Compound	Symmetry	System	experiment	Functional	Remark	Highest zone-center phonon frequency [cm⁻¹]
tetragonal NaMgAsO4	No. 82	P = 5 GPa	-	GGA-PBEsol	without LO-TO splitting	840
tetragonal LaAu2Pb2 intermetallic	No. 139	-	-	HSEsol	without LO-TO splitting	149
orthorhombic InAl3P3Sb	No. 25	under biaxial strain of +1.5% in the (001) plane	-	HSE	without LO-TO splitting	422
RuCoAl	Cmcm	-	-	r²SCAN	without LO-TO splitting	418
tetragonal IrCuGa4 intermetallic	No. 123	-	-	GGA-PBEsol	without LO-TO splitting	215
tetragonal HfTiN2O	No. 107	under biaxial strain of -1.6% in the (110) plane	-	BLYP+U	without LO-TO splitting	803
rhombohedral AuSn2 intermetallic	No. 166	[11-20], [0001] shear strain component = +2.25%	-	HSE	without LO-TO splitting	107
hexagonal Al5C3N	No. 186	under biaxial strain of +3% in the (10-10) plane	unstrained Al5C3N (P63mc): highest zone-centre phonon 855 cm⁻¹ (powder, Raman backscattering)	r²SCAN	without LO-TO splitting	826
trigonal barium strontium oxide (Ba2SrO3)	No. 164	-	-	rigid-ion Morse (force field)	without LO-TO splitting	437
LiZrIrSi	F-43m	-	-	PET-OMat-S (machine-learned potential)	without LO-TO splitting	407
YAlN2	C2/m	-	-	DFT-LDA	without LO-TO splitting	807
CoPt3	C2/m	+1.2% biaxial strain in the (001) plane	-	GGA-PBEsol	without LO-TO splitting	210